r2SCAN+rVV10 gives the chalcopyrite CdSiSb$_2$(101) surface a surface energy of 0.65 J/m2.

r2SCANh gives PZT 75/25 [#6] a computed band gap with spin-orbit coupling of 3.69 eV, a density of 7.90 g/cm³ and an energy above competing phases of 35 meV/atom.

r2SCAN predicts that the LaYO$_2$(01$\bar{1}$2) surface [#166] has a surface energy of 0.72 J/m2.

r2SCAN+U gives NaCuO [#139] a density of 3.80 g/cm³ and an energy above competing phases of -57 meV/atom.

linear response in r2SCAN predicts that Ti$_3$C$_2$N [#71] has an electron-phonon coupling λ in r2SCAN of 0.38.

r2SCAN gives GaAlP$_2$ [#115] a formation energy of -0.63 eV/atom.

Boltzmann equation in r2SCAN+rVV10, with P's mass set to 74.9 predicts that In3GaP4 [P-43m] (temperature: 300, mass of: P, mass: 74.9) has a mean lattice thermal conductivity at 300 K by the Boltzmann equation in r2SCAN, with one element's mass changed of 23.22 W/(m K), a lattice thermal conductivity in its best direction at 300 K by the Boltzmann equation in r2SCAN, with one element's mass changed of 23.22 W/(m K), a lattice thermal conductivity in its worst direction at 300 K by the Boltzmann equation in r2SCAN, with one element's mass changed of 23.22 W/(m K), a ratio of the best direction's lattice thermal conductivity to the worst's at 300 K by the Boltzmann equation in r2SCAN, with one element's mass changed of 1.00, a mean lattice thermal conductivity with one isotope of each element at 300 K by the Boltzmann equation in r2SCAN, with one element's mass changed of 23.28 W/(m K) and a mean width of the phonons, as a share of their frequency, at 300 K by the Boltzmann equation in r2SCAN, with one element's mass changed of 0.78 %.

r2SCAN+rVV10 gives 2H-tungsten disulfide a lattice thermal conductivity in its best direction at 300 K by the Boltzmann equation in r2SCAN of 200.30 W/(m K).

r2SCAN+rVV10 gives NbBe$_2$ [#194] a volume of 11.5 Å³/atom.

G₀W₀@r2SCAN gives platinum digermanide [#58] a lifetime of electrons at 2 eV by G0W0 of 10.5 fs, an inelastic mean free path of electrons at 2 eV by G0W0 of 8.4 nm, an inelastic mean free path of electrons at 5 eV by G0W0 of 2.6 nm, a lifetime of holes at 2 eV by G0W0 of 5.9 fs and an inelastic mean free path of holes at 2 eV by G0W0 of 2.9 nm.

r2SCAN gives HfNiAu [Pnma] a root-mean-square Fermi velocity of 4.03 10⁵ m/s, a plasma frequency along a of 3.47 eV, a plasma frequency along b of 4.42 eV and a plasma frequency along c of 2.63 eV.

HSE06 gives palmierite-type strontium orthovanadate a computed least direct gap of 5.58 eV, a density of 4.46 g/cm³ and an energy above competing phases of -69 meV/atom. Experiment gives it an optical gap of 3.75 eV (powder, diffuse reflectance edge).